| crystal | symmetry | case | functional | remark | result | measured |
|---|---|---|---|---|---|---|
| SiH | No. 164 | - | GW (G0W0 from PBE) | - | computed smallest direct gap 3.231 eV | - |
| Na2Sr6BiSbO12 | R-3 | - | rSCAN | - | computed band gap 2.38 eV | - |
| ReFeAs | No. 189 | at 7.5 GPa | PBEsol | - | density of states within about 0.2 eV of the Fermi level 0.713 states/eV per atom; spin polarisation near the Fermi level 21.86 %; largest spin moment on one atom 0.299 μB | - |
| As4Se3S3 | - | sheet, +1% uniaxial strain along a shortest lattice vector | PBEsol | - | computed smallest direct gap 1.918 eV | - |
| cadmium telluride | No. 181 | -1% uniaxial strain along [0001] | PBEsol | - | energy relative to the unstrained cell 0.409 meV/atom; uniaxial stress, positive in tension -0.432 GPa | - |
| rocksalt nickel hydride | - | - | PBEsol | doubtful | density of states within about 0.2 eV of the Fermi level 0.392 states/eV per atom | - |
| L12 AuCu3 | No. 221 | - | PBE | - | volume 13.4 Å³/atom | volume 13.08 Å³/atom (diffraction) |
| rocksalt titanium nitride | - | +1% uniaxial strain along [001] | SevenNet-l3i5 (machine-learned potential) | - | volume 9.6 Å³/atom | unstrained TiN (Fm-3m): volume 9.49 Å³/atom (diffraction) |
| KNaMnF5 | No. 12 | - | PBE+U | - | formation energy -2.94 eV/atom | - |
| PtNiGe2 | No. 14 | -3.6% uniaxial strain along [001] | PBEsol | doubtful | energy relative to the unstrained cell 9.776 meV/atom | - |
| Ge2Bi2Te5 | No. 160 | +0.5% biaxial strain in the (0001) plane | rev-vdW-DF2 | - | volume 32.0 Å³/atom | - |
| PbSi5C6 | No. 156 | -3.6% biaxial strain in the (0001) plane, other dimensions held | PBE | - | mean distance to the nearest neighbour 1.888 Å; shortest distance from Pb to its first shell of neighbours 2.117 Å; longest distance from Pb to its first shell of neighbours 2.275 Å | - |
| In5AlP2As4 | No. 6 | -2.4% biaxial strain in the (001) plane | PBE0 | - | computed band gap 1.56 eV | - |
| LaY2LuO6 | P3m1 | - | PW91 | - | computed smallest direct gap 4.124 eV | - |
| Nb3Ru2Al7 | Fmmm | - | PET-OMat-S (machine-learned potential) | - | lowest optical phonon at the zone centre (negative if imaginary) 55.28 cm⁻¹ | - |
| CoNbSi2 | No. 47 | - | r2SCAN | - | density of states within about 0.2 eV of the Fermi level 0.686 states/eV per atom; mean Fermi velocity 3.097 10⁵ m/s | - |
| PbFeTaO5 | No. 15 | - | PBE+U | - | formation energy -2.40 eV/atom | - |
| wurtzite indium arsenide | No. 186 | -0.5% biaxial strain in the (0001) plane | GFN1-xTB (tight binding) | without LO-TO splitting | highest zone-center phonon frequency 234 cm-1 | InAs (P63mc): highest zone-centre phonon 217.2 cm⁻¹ (nanostructure, 78 K, Raman scattering) |
| SrPbZr2O6 | No. 123 | - | HSE06 | - | computed band gap 4.39 eV | - |
| beta-Sb2Te3 | C2/m | at 4 GPa | PBE+D3(BJ) | - | lattice constant a 14.86 Å; lattice constant b 4.129 Å; lattice constant c 9.135 Å; density 7.429 g/cm³; mean distance to the nearest neighbour 2.893 Å; shortest distance from Sb to its first shell of neighbours 2.879 Å | Sb2Te3 (R-3m) at ambient pressure: density 6.29 g/cm³ (solid at its melting point) |
| HfZrP2Br2 | - | 2D sheet, on the lattice of HfZrP2Cl2 | PBE | - | computed band gap 1.92 eV | - |
| Mg3SeTe2 | No. 44 | - | PBEsol | without LO-TO splitting | highest zone-center phonon frequency 281 cm-1 | - |
| TaNbO5 | No. 11 | -1.2% uniaxial strain along [010] | PBE | - | lattice constant a 3.886 Å; lattice constant b 7.670 Å; lattice constant c 6.810 Å; density 5.992 g/cm³; mean distance to the nearest neighbour 1.919 Å; shortest distance from O to its first shell of neighbours 1.883 Å | - |
| gallium selenide | - | 2D sheet, +1.6% biaxial strain in its plane | MACE-MPA-0 (machine-learned potential) | without LO-TO splitting | highest zone-center phonon frequency 275 cm-1 | - |
| manganotapiolite (manganese tantalate) | - | - | PBEsol | - | largest spin moment on one atom 3.963 μB | - |
| Ni3CuAl4 | No. 123 | +1.5% uniaxial strain along [001] | EAM (force field) | - | volume 13.5 Å³/atom | - |
| InNa7O4 | C2/m | - | PBE | - | volume 20.7 Å³/atom | - |
| MgZnSiGeO6 | R3 | +3% biaxial strain in the (0001) plane, other dimensions held | rigid-ion Morse (force field) | - | energy relative to the unstrained cell 26.90 meV/atom; mean in-plane stress, positive in tension 14.09 GPa | - |
| HfTaNb2N4 | No. 10 | - | PBE | - | density of states within about 0.2 eV of the Fermi level 0.381 states/eV per atom | - |
| fluorite calcium fluoride | - | - | PBEsol | - | lattice constant a 5.418 Å; density 3.260 g/cm³; mean distance to the nearest neighbour 2.346 Å; shortest distance from F to its first shell of neighbours 2.346 Å; longest distance from F to its first shell of neighbours 2.346 Å | a = 5.463 Å, density 3.2 g/cm³ (fluorite, specific gravity) |
| HfTi3 | No. 44 | +1.2% uniaxial strain along [100] | PET-MAD-S 1.6 (machine-learned potential) | - | volume 18.9 Å³/atom | - |
| ScInN2 | No. 31 | - | r2SCAN+D3(BJ) | - | computed band gap 1.91 eV | - |